Simulation summary

With DFT (r2SCAN), we obtain for tetragonal U3Si a cell parameter a of 5.956 angstrom and a cell length c of 8.535 angstrom. As measured, it has a = 6.03, c = 8.7 Å (SiU3 type). Calculations on C-site N in AlHf3C (Cmcm) (site fraction 1/6) with DFT (r2SCAN) yield a cell parameter a of 3.335 angstrom, a b-axis length of 11.44 angstrom, a cell length c of 8.966 angstrom, an average distance from the dopant site to its 6 nearest neighbors of 2.257 angstrom and a ΔV_atom/V_atom of -0.680 %. With DFT (r2SCAN), we obtain for Hg-site Cd in HgCuF5 (C2/m) (site fraction 1/4) a cell parameter a of 7.533 angstrom, a b-axis length of 8.017 angstrom, a cell length c of 3.784 angstrom, an average distance from the dopant site to its 6 nearest neighbors of 2.226 angstrom and a ΔV_atom/V_atom of -1.144 %. Calculations on Cs2N3Br (P4/mbm) with hybrid DFT (HSE06) yield a cell parameter a of 6.416 angstrom, a cell length c of 8.363 angstrom, a volumetric mass density of 3.740 g/cm³, a mean nearest-neighbour (NN) spacing of 2.318 angstrom and an average bond length from Br to its 18 closest atoms of 4.137 angstrom. With DFT (r2SCAN), we obtain for S-site Br (site 3 of 3) in Hg2CdS3 (Cc) (site fraction 1/18) a cell parameter a of 7.293 angstrom, a b-axis length of 12.62 angstrom, a cell length c of 7.320 angstrom, an average distance from the dopant site to its 4 nearest neighbors of 2.961 angstrom and a ΔV_atom/V_atom of 2.332 %. With DFT (r2SCAN), we obtain for Ba2TiS3Se (Immm) a cell parameter a of 4.761 angstrom, a b-axis length of 4.962 angstrom, a cell length c of 15.79 angstrom, a volumetric mass density of 4.429 g/cm³, a mean nearest-neighbour (NN) spacing of 2.638 angstrom and a minimum atomic pair distance r_min of 2.381 angstrom. Calculations on Ca-site La in IrCa6Sr2 (Fm-3m) (site fraction 1/24) with DFT (r2SCAN) yield a cell parameter a of 11.44 angstrom, a mean dopant–nearest-neighbour distance of 2.563 angstrom and a ΔV_atom/V_atom of 0.033 %. With DFT (r2SCAN), we obtain for Mo-site Hf (next to 2 Mo and 6 V) in Mo4V3 (R-3) (site fraction 1/16) a cell parameter a of 11.55 angstrom, a cell length c of 5.337 angstrom, an average distance from the dopant site to its 8 nearest neighbors of 2.748 angstrom and a ΔV_atom/V_atom of 1.332 %. Calculations on SnGeSTe (Pm) with DFT-PBEsol yield a cell parameter a of 4.531 angstrom, a b-axis length of 4.067 angstrom and a cell length c of 5.836 angstrom. Calculations on vanadium-site Fe in VLuO4 (C2/c) (site fraction 1/4) with hybrid DFT (HSE06) yield a cell parameter a of 4.970 angstrom, a cell length c of 11.04 angstrom, an average distance from the dopant site to its 4 nearest neighbors of 1.706 angstrom and a ΔV_atom/V_atom of -0.168 %. Calculations on Ta substituting for Ti (10-fold site) in Ti2PtNiSi2 (R3m) (1 in 8) with DFT (r2SCAN) yield a cell parameter a of 4.041 angstrom, a cell length c of 19.90 angstrom, an average distance from the dopant site to its 10 nearest neighbors of 2.692 angstrom and a ΔV_atom/V_atom of 0.555 %. With DFT (r2SCAN), we obtain for Si-site Ge (site 2 of 3) in CoSi4 (P3121) (site fraction 1/24) a cell parameter a of 5.728 angstrom, a cell length c of 7.255 angstrom, an average distance from the dopant site to its 7 nearest neighbors of 2.576 angstrom and a ΔV_atom/V_atom of 0.817 %. Calculations on CdHg3Zn4Te8 (Pmm2) with DFT (r2SCAN) yield a cell parameter a of 4.472 angstrom, a b-axis length of 8.968 angstrom and a cell length c of 12.72 angstrom. With DFT (r2SCAN), we obtain for Au3ScO6 (P-1) a cell parameter a of 4.367 angstrom, a b-axis length of 5.727 angstrom and a cell length c of 5.833 angstrom. Calculations on Co-site Mg in L21 Co2FeGe (site fraction 1/16) with DFT (r2SCAN) yield a cell parameter a of 5.742 angstrom, an average distance from the dopant site to its 8 nearest neighbors of 2.564 angstrom and a ΔV_atom/V_atom of 2.016 %. With DFT (r2SCAN), we obtain for CuNi4Y2P3 (P-4m2) a cell parameter a of 3.908 angstrom and a cell length c of 9.232 angstrom. Calculations on GaAgScLa (F-43m) with DFT (r2SCAN) yield a cell parameter a of 7.242 angstrom. With r2SCAN+D3(BJ), we obtain for Se substituting for S (site 3 of 5) in Sn4PtS10 (P-3m1) (1 in 30) a cell parameter a of 3.639 angstrom, a cell length c of 29.02 angstrom, an average distance from the dopant site to its 3 nearest neighbors of 2.670 angstrom and a ΔV_atom/V_atom of 0.480 %. Calculations on GaCu2La2 (C2/m) with DFT (r2SCAN) yield a cell parameter a of 7.010 angstrom, a b-axis length of 9.184 angstrom and a cell length c of 4.340 angstrom. Calculations on Al2Ga3P3Sb2 (Imm2) with hybrid DFT (HSE06) yield a cell parameter a of 4.056 angstrom, a b-axis length of 20.36 angstrom, a cell length c of 5.699 angstrom, a volumetric mass density of 4.232 g/cm³, a mean nearest-neighbour (NN) spacing of 2.420 angstrom and a minimum atomic pair distance r_min of 2.369 angstrom. Calculations on O-site Se (site 4 of 8) in TiNb2HfO8 (Pm) (site fraction 1/16) with DFT-PBEsol yield a cell parameter a of 6.676 angstrom, a b-axis length of 4.117 angstrom, a cell length c of 7.898 angstrom, an average distance from the dopant site to its 3 nearest neighbors of 2.442 angstrom and a ΔV_atom/V_atom of -0.423 %. Calculations on Fe-site Zn in Ni5PdPtFe (P4/mmm) (site fraction 1/4) with DFT-PBEsol yield a cell parameter a of 3.679 angstrom, a cell length c of 6.942 angstrom, an average distance from the dopant site to its 12 nearest neighbors of 2.523 angstrom and a ΔV_atom/V_atom of 0.258 %. With DFT (r2SCAN), we obtain for Ni-site Fe (site 2 of 3) in AlNi (P3m1) (doped with 8.33% iron) a cell parameter a of 2.712 angstrom, a cell length c of 11.81 angstrom, an average distance from the dopant site to its 12 nearest neighbors of 2.608 angstrom and a ΔV_atom/V_atom of 0.762 %. Calculations on WNiO4 (P2/c) with DFT (r2SCAN) (remark: not the ground state) yield a cell parameter a of 4.583 angstrom, a b-axis length of 5.661 angstrom, a cell length c of 4.903 angstrom and an angle between the a and c axes of the conventional cell of 90.16 degrees. Experimentally, WNiO4 (P2/c) has a = 4.599, b = 5.661, c = 4.907 Å (powder, on the paper's own axes). With DFT (r2SCAN), we obtain for BiLa6Se5 (C2/m) a cell parameter a of 7.596 angstrom, a b-axis length of 13.17 angstrom, a cell length c of 7.604 angstrom, a volumetric mass density of 6.661 g/cm³, a mean nearest-neighbour (NN) spacing of 3.053 angstrom and an angle between the a and c axes of the conventional cell of 109.6 degrees. Calculations on Ga substituting for Sn in SnPtS2Te2 (P3m1) (11.1% Ga) with r2SCAN+D3(BJ) yield a cell parameter a of 3.819 angstrom, a cell length c of 11.90 angstrom, an average distance from the dopant site to its 6 nearest neighbors of 2.551 angstrom and a ΔV_atom/V_atom of -0.910 %. Calculations on S-site Sb (site 1 of 2) in a sheet of Mo2S2SeTe (site fraction 1/12) with DFT (r2SCAN) yield a cell parameter a of 3.316 angstrom, a b-axis length of 5.716 angstrom, a thickness between the outermost atoms of 3.691 angstrom, an average distance from the dopant site to its 3 nearest neighbors of 2.788 angstrom and a change in the in-plane area per atom of 0.396 %. Calculations on In-site Ga (next to 1 In and 11 Pd) in In3Pd13 (Amm2) (site fraction 1/6) with DFT (r2SCAN) yield a cell parameter a of 8.146 angstrom, a b-axis length of 7.505 angstrom, a cell length c of 8.161 angstrom, an average distance from the dopant site to its 12 nearest neighbors of 2.777 angstrom and a ΔV_atom/V_atom of -0.998 %. With DFT (r2SCAN), we obtain for LiNaCs2Te2 (P-4m2) a cell parameter a of 5.223 angstrom and a cell length c of 8.440 angstrom. With DFT (r2SCAN), we obtain for IrRh4 (R-3m) a cell parameter a of 2.693 angstrom and a cell length c of 32.99 angstrom. With DFT-PBEsol, we obtain for Ni-site Cu (site 1 of 4) in Ni9PtCo2 (P4/mmm) (doped with 5.56% copper) a cell parameter a of 3.523 angstrom, a cell length c of 10.51 angstrom, an average distance from the dopant site to its 12 nearest neighbors of 2.478 angstrom and a ΔV_atom/V_atom of 0.357 %. With hybrid DFT (HSE06), we obtain for Cr-site W in CrBaO4 (Pnma) (site fraction 1/8) a cell parameter a of 9.066 angstrom, a b-axis length of 5.684 angstrom, a cell length c of 7.393 angstrom, an average distance from the dopant site to its 4 nearest neighbors of 1.768 angstrom and a ΔV_atom/V_atom of 1.734 %.